Simulation summary

## W2S3Se in Cm, two-dimensional (2D) nanosheet, layer count 1
DFT (PBEsol) results
calculated lowest direct band-gap energy E_dir: 1.865 eV

## cubic ScB12, (001) facet, slab thickness = 7.4 Å
r2SCAN+rVV10 results
workfunction: 5.35 eV

## In5Sb3 in I4/mmm
DFT (PBE) results
bulk modulus: 41 GPa

## ZnHg2Te3 in Imm2, (010) facet, slab thickness = 13.8 Å
PBEsol+D3 results
EA: 4.18 eV

## Nb2W2S3Se5 in P3m1, neutral Se-on-S antisite (site 3 of 3), 36-atom cell, from the pure elements
rev-vdW-DF2 results
remark: doubtful: it includes the strain energy of another functional's geometry
E_f: 0.66 eV

## Li2HOI in Pnma, (001) facet, slab thickness = 9.9 Å
DFT (r2SCAN) results
remark: doubtful: it includes the strain energy of another functional's geometry
specific surface energy: 0.23 J/m2

## TaZrCN in P3m1, (11-20) facet, slab thickness = 9.4 Å
MACE-MPA-0 (machine-learned potential) results
specific surface energy: 2.53 J/m2

## AlGaN2 in P3m1, neutral Ga_{i} defect, calculated in a cell of 36 atoms
DFT (LDA) results
calculated largest eigenvalue gap in the neighborhood of the Fermi level: 1.196 eV
calculated ε(lowest unoccupied) − ε(highest occupied): 0.068 eV

## Cu5Lu in I-4m2, neutral v_{Lu} defect, 24-atom simulation cell, -2% equibiaxial strain parallel to (001)
DFT (PBEsol) results
mean outward displacement of first-shell atoms from the defect site: -0.043 angstrom
maximum host-atom displacement: 0.060 angstrom

## NaAlI4 in Pnma, Mg substituting for Na, 1 in 4
PET-OMat-S (machine-learned potential) results
energy of substitution: 1.94 eV

## Fe2MnO4 in I41/amd, Sn_{Fe} defect, substituted fraction x = 1/8
DFT (PBE) results
remark: doubtful
net spin magnetisation per cell: 9.996 Bohr magnetons

## AlScN2 in R3m, (11-20) facet, slab thickness = 6.5 Å
DFT (LDA) results
ionization energy: 4.60 eV

## Ga5P3As2 in R3m, (11-20) facet, slab thickness = 7.9 Å
r2SCAN+D4 results
calculated energy gap: 1.46 eV
observed: bulk GaAs0.4P0.6 (alloy, F-43m): band gap = 2.1 eV (300 K)

## NbPb2ScO6 in Amm2, N_{O} defect (next to 2 Sc), x_N = 16.7%
DFT (PBEsol) results
calculated largest eigenvalue gap in the neighborhood of the Fermi level: 1.910 eV
calculated ε(lowest unoccupied) − ε(highest occupied): 0.000 eV
observed: undoped NbPb2ScO6 (alloy, Pm-3m): band gap = 3.2 eV (optical absorption edge)

## tetragonal SiS2 in I-42d, (110) facet, slab thickness = 9.7 Å
DFT (PBEsol) results
EA: 4.32 eV

## Zr2CAl MAX phase in P63/mmc, (10-10) surface, 11.4 Å film
DFT (r2SCAN) results
average DOS within approximately ±0.2 eV of the Fermi level: 0.570 states/eV per atom